WAgPtNi in I-4m2
functional: r²SCAN+rVV10
density of electronic states g(E) within roughly 0.2 eV on either side of the Fermi level: 0.730 states/eV per atom
⟨v_F⟩: 3.024 10⁵ m/s

Fe5Co in Cmmm
functional: PBEsol
density of electronic states g(E) within roughly 0.2 eV on either side of the Fermi level: 0.802 states/eV per atom
DOS spin polarization near E_F: 28.56 %
largest single-site spin moment (m_max): 2.467 μ_B

YAu2As2 in P-3m1
functional: AM05
density of electronic states g(E) within roughly 0.2 eV on either side of the Fermi level: 0.275 states/eV per atom

ScMnPt2 in I4/mmm
functional: LDA
density of electronic states g(E) within roughly 0.2 eV on either side of the Fermi level: 0.579 states/eV per atom
⟨v_F⟩: 3.935 10⁵ m/s
DOS spin polarization near E_F: -52.41 %
largest single-site spin moment (m_max): 3.704 μ_B

Ti2FeIr2PtAl2 in P-4m2
functional: r2SCAN
density of electronic states g(E) within roughly 0.2 eV on either side of the Fermi level: 0.317 states/eV per atom
DOS spin polarization near E_F: 44.19 %
largest single-site spin moment (m_max): 1.448 μ_B

ordered VW0.5Mo0.5Si2 in Pmm2
functional: HSE06
remark: doubtful: it relaxed to a cell whose proportions differ from the given one's by over 8%
density of electronic states g(E) within roughly 0.2 eV on either side of the Fermi level: 0.373 states/eV per atom

LiPr2Se3H in Immm
functional: PBEsol+SOC
density of electronic states g(E) within roughly 0.2 eV on either side of the Fermi level: 2.351 states/eV per atom
largest single-site spin moment (m_max): 1.911 μ_B
largest orbital moment magnitude on any atom: 1.727 μ_B

LuCuGe in P63mc
functional: HISS+SOC
density of electronic states g(E) within roughly 0.2 eV on either side of the Fermi level: 0.081 states/eV per atom

Sr2Cd4AlInSi2 in C2, at 1.5 GPa
functional: HSE06
density of electronic states g(E) within roughly 0.2 eV on either side of the Fermi level: 0.189 states/eV per atom

Ti3MoAl4 in C2/m
functional: PBEsol
density of electronic states g(E) within roughly 0.2 eV on either side of the Fermi level: 0.745 states/eV per atom
Hill-averaged shear modulus G_H: 56.63 GPa
E_VRH: 149.3 GPa
ν (Hill average): 0.318
polycrystalline longitudinal sound velocity: 6.742 km s⁻¹
polycrystalline shear wave velocity: 3.482 km s⁻¹

Ag2CoAl3 in P4/mmm
functional: MS0
density of electronic states g(E) within roughly 0.2 eV on either side of the Fermi level: 0.156 states/eV per atom
DOS spin polarization near E_F: 18.90 %
largest single-site spin moment (m_max): 1.061 μ_B

TaAu2Al in P6_3/mmc, fixed ZrAu2Al cell
functional: rev-vdW-DF2
density of electronic states g(E) within roughly 0.2 eV on either side of the Fermi level: 0.548 states/eV per atom

L12-ordered Fe3Pt, +1.2% biaxial strain parallel to (110)
functional: r²SCAN+rVV10
density of electronic states g(E) within roughly 0.2 eV on either side of the Fermi level: 0.753 states/eV per atom
⟨v_F⟩: 3.525 10⁵ m/s
DOS spin polarization near E_F: -71.53 %
largest single-site spin moment (m_max): 3.085 μ_B
ΔE vs. the undeformed cell: -3.842 meV per atom
⟨σ_∥⟩ (tension positive): -1.225 GPa
expt.: unstrained Fe3Pt (Pm-3m): ordered moment = 2.7 μB (for Fe)

Zn3Si in P63/mmc, on the lattice of Cu3Si
functional: HSE06
density of electronic states g(E) within roughly 0.2 eV on either side of the Fermi level: 0.278 states/eV per atom

TiCd2 in P6/mmm
functional: PBEsol
density of electronic states g(E) within roughly 0.2 eV on either side of the Fermi level: 0.976 states/eV per atom
⟨v_F⟩: 2.873 10⁵ m/s
DOS spin polarization near E_F: -0.09 %
Hill-averaged shear modulus G_H: 47.87 GPa
E_VRH: 123.1 GPa
elastic stiffness c11: 176.8 GPa

NbTi2AlB in P4/mmm, fixed HfTi2AlB cell
functional: HSE06
density of electronic states g(E) within roughly 0.2 eV on either side of the Fermi level: 0.475 states/eV per atom

1T-SiTe2 in P-3m1, -1.2% biaxial strain parallel to (0001)
functional: MS-PBEl
remark: doubtful
density of electronic states g(E) within roughly 0.2 eV on either side of the Fermi level: 0.412 states/eV per atom
⟨v_F⟩: 5.743 10⁵ m/s

Mg3TaPd4 in P4/mmm
functional: TPSS
density of electronic states g(E) within roughly 0.2 eV on either side of the Fermi level: 0.438 states/eV per atom

Zr5Ru3 in P4/mmm, -2.25% uniaxial strain along [110]
functional: LDA
density of electronic states g(E) within roughly 0.2 eV on either side of the Fermi level: 0.688 states/eV per atom
ΔE vs. the undeformed cell: 4.466 meV per atom
uniaxial stress σ (positive in tension): -3.535 GPa

Nb5Al3 in Cmmm, fixed Nb5In3 cell
functional: HSE06
density of electronic states g(E) within roughly 0.2 eV on either side of the Fermi level: 0.542 states/eV per atom

rocksalt InAs in Fm-3m, -4.5% uniaxial deformation along [110]
functional: OFR2
density of electronic states g(E) within roughly 0.2 eV on either side of the Fermi level: 0.526 states/eV per atom
⟨v_F⟩: 7.856 10⁵ m/s
uniaxial stress σ (positive in tension): -3.698 GPa

ScAu2Ga in Fm-3m
functional: PBEsol+SOC
density of electronic states g(E) within roughly 0.2 eV on either side of the Fermi level: 0.424 states/eV per atom
⟨v_F⟩: 7.174 10⁵ m/s

ScZrRuCu in F-43m
functional: r2SCAN
density of electronic states g(E) within roughly 0.2 eV on either side of the Fermi level: 0.587 states/eV per atom
intraband plasma frequency ω_p (isotropic average): 4.591 eV
⟨ρλ⟩ (orientational average): 11.66 10⁻¹⁶ Ω m²

CaAuGe in P63/mmc, on the lattice of CaPtGe
functional: vdW-DF-cx
density of electronic states g(E) within roughly 0.2 eV on either side of the Fermi level: 0.737 states/eV per atom